With B1WC, we obtain for Cd1 Hg1 Se1 Te1 (Cm, #8) a calculated band gap Eg of 0.52 eV. Calculations on Al2 N3 Sc1 (I-4m2, #119) (under uniaxial strain of -1.5% in the [100] direction) with LDA yield a calculated band gap Eg of 2.25 eV. When unstrained ScVO4 (I41/amd) is measured, the optical gap is 3.49 eV (77 K, lowest band of the luminescence excitation spectrum). With HSE06, we obtain for scheelite ScVO4 (+1.5% equibiaxial strain in (001), other strain components zero) a calculated band gap Eg of 3.94 eV. With HSE06, we obtain for Zr2PtS2Se4 (P3m1) a calculated band gap Eg of 0.68 eV. With HSE06, we obtain for Cu1 Ge2 Si1 Sr1 (I4mm, #107) a calculated band gap Eg of 0.00 eV. Calculations on MgRuPdIn (F-43m) with HSE06 yield a calculated band gap Eg of 0.00 eV. Calculations on Cs3 Li3 P2 (R-3m, #166) (using the Cs3Li3As2 cell parameters) with DD-r2SCANH yield a calculated band gap Eg of 2.37 eV. With HSE06+D3(BJ), we obtain for SrThBr6 (C2/m) a calculated band gap Eg of 4.96 eV. Calculations on Ag2 Al1 In1 Se6 Zn2 (P1, #1) with HSE12s yield a calculated band gap Eg of 1.38 eV. Experiment gives S1 Se1 Zr1 (alloy, P-3m1) at ambient pressure a band gap of 1.32 eV (optical absorption). Calculations on S1 Se1 Zr1 (P3m1, #156) (under 4.5 GPa) with PBE0 yield a calculated band gap Eg of 1.49 eV. With r2SCAN, we obtain for Ta2 V1 (I4/mmm, #139) a calculated band gap Eg of 0.00 eV. With HSE06, we obtain for Al4 Rh5 W1 (P4/mmm, #123) a calculated band gap Eg of 0.00 eV. Calculations on K3 Se1 Ta1 Te3 (R3m, #160) (+2.4% strain along [1-100], no Poisson relaxation) with HSE06 yield a calculated band gap Eg of 2.08 eV. With HSE06, we obtain for Cd1 S1 Te4 Zn4 (I-4, #82) a calculated band gap Eg of 2.09 eV. With HSE06, we obtain for Cd5 La1 (P6/mmm, #191) (using the LaAg5 cell parameters) a calculated band gap Eg of 0.00 eV. Calculations on Al1 Nb1 Zn2 (P4/mmm, #123) with HISS+SOC yield a calculated band gap Eg of 0.00 eV.